CsDy2Ag3Te5 (Cmcm): calculated and measured properties

Volume
- lab: 30.92 Å³/atom (293 K, diffraction)
- calculated, r2SCAN+rVV10: 30.77 Å³/atom